HSE12s run on cubic GdCu4In [F-43m, #216] (remark: doubtful) finished: highest spin magnetic moment among all atomic sites = 6.952 μB; vs experimental value: ordered moment = 6.9 μB (for Gd, 2 K, hot-neutron powder diffraction)
BEEF-vdW run on trigonal Sc3Zn2Ga [P-3m1, #164], (11-20) surface, 9.3 Å film finished: electronic density of states near the Fermi level (within about 0.2 eV) = 1.086 states/eV per atom
r²SCAN+rVV10 run on tetragonal CoSn4 [P4/nbm, #125], (1 0 0) surface, 12.4 Å film (remark: doubtful: it includes the strain energy of another functional's geometry) finished: specific surface energy = 1.03 J m⁻²
HSE06 run on W2RuNi, (100) slab, about 8 Å thick ({110} on the underlying tetragonal axes) finished: calculated bandgap energy = 0.00 eV
PBEsol run on orthorhombic Hf2Pt3 [Fmmm, #69] finished: cell volume per atom = 17.2 Å³/atom
HSE06 run on trigonal Ti3VAl2N2 [P3m1, #156] finished: electronic density of states near the Fermi level (within about 0.2 eV) = 0.400 states/eV per atom
r²SCAN run on tetragonal BaNiSi [P4/nmm, #129], (1 0 0) surface, 8.0 Å film finished: ⟨d_NN⟩ = 2.543 Å, vertical distance between the film's topmost and bottommost nuclei = 6.359 Å, closest atom–atom distance = 2.210 Å
PBEsol run on tetragonal Y3PSb2 [I4/mmm, #139], (1 1 0) surface, 11.9 Å film finished: E_vac − E_F = 4.18 eV
r²SCAN run on Cs2CdS2 [Ibam], Cu substituting for Cd, 1 in 6 finished: substitutional energy = 1.70 eV
LDA run on hexagonal Sc2SbSe [P-6m2, #187], (11-20) surface, 3.9 Å film finished: electronic density of states near the Fermi level (within about 0.2 eV) = 0.691 states/eV per atom
LDA run on orthorhombic ordered Cd0.2Hg0.4Zn0.4Se [Imm2, #44], (1 0 0) surface, 8.3 Å film finished: E_vac − E_VBM = 5.47 eV
MS-PBEl run on monoclinic Cu2Rh2Al7 [C2/m, #12] (remark: doubtful: it includes the strain energy of another functional's geometry) finished: heat of formation = -0.55 eV/atom
PET-OMat-S (machine-learned potential) run on hexagonal Ti4AlGeN2 [P-6m2, #187] finished: B_0 = 152 GPa
r²SCAN run on monoclinic AgBi2O3F [P21/m, #11], magnesium dopant on a silver site (Mg_Ag), 1 in 4 finished: length of lattice vector a = 7.606 Å, length of lattice vector b = 3.607 Å, c lattice constant = 8.541 Å, average distance from the dopant site to its 2 nearest neighbors = 1.979 Å, per-atom volume change ΔV/V_0 = -0.943 %
MACE-MPA-0 (machine-learned potential) run on Mg2RhAu [P4/mmm], (110) surface, 9.1 Å film finished: specific surface energy = 1.05 J m⁻²
r²SCAN run on hexagonal Hf6RuIn2 [P-62m, #189], neutral ruthenium on the hafnium site (Ru_Hf) (13-fold site), 27-atom cell finished: average nearest-neighbor outward relaxation at the defect site = -0.035 Å, largest displacement of a host atom = 0.179 Å
r²SCAN run on rhombohedral ordered CdS0.6Te0.4 [R3m, #160], (11-20) surface, 6.4 Å film finished: E_vac − E_VBM = 5.78 eV
TM run on orthorhombic GaAl2B2P4N [Imm2, #44] finished: CBM effective mass = 0.34 m₀
AM05 run on hexagonal ordered Si0.5Ge0.5 [P63mc, #186] finished: calculated width of the largest electronic gap close to E_F = 0.224 eV, calculated energy gap between occupied and unoccupied states = 0.224 eV; vs experimental value: Si0.5Ge0.5 (alloy, amorphous): optical gap = 1.43 eV (film, hydrogenated a-Si,Ge:H, about 50 at.% Ge, magnetron sputtered, Tauc plot)
PBEsol run on orthorhombic Cu8GaSiGe [Imm2, #44] finished: heat of formation = -0.05 eV/atom
r²SCAN run on orthorhombic Sr2Pd4GeAs3 [C222, #21], sodium dopant on a strontium site (Na_Sr), 1 in 6 finished: length of lattice vector a = 6.216 Å, length of lattice vector b = 6.213 Å, c lattice constant = 10.21 Å, average distance from the dopant site to its 16 nearest neighbors = 3.345 Å, per-atom volume change ΔV/V_0 = -0.782 %
mBEEF run on CsCl-type LiTl, (1 1 0) surface, 12.1 Å film finished: E_vac − E_F = 3.72 eV
r²SCAN run on tetragonal Zr3Fe2Ir [P4/mmm, #123] finished: total magnetic moment per atom = 0.21 μB per atom
PBEsol run on hexagonal NiSn [P6/mmm, #191], (10-11) surface, 11.4 Å film finished: electronic density of states near the Fermi level (within about 0.2 eV) = 0.633 states/eV per atom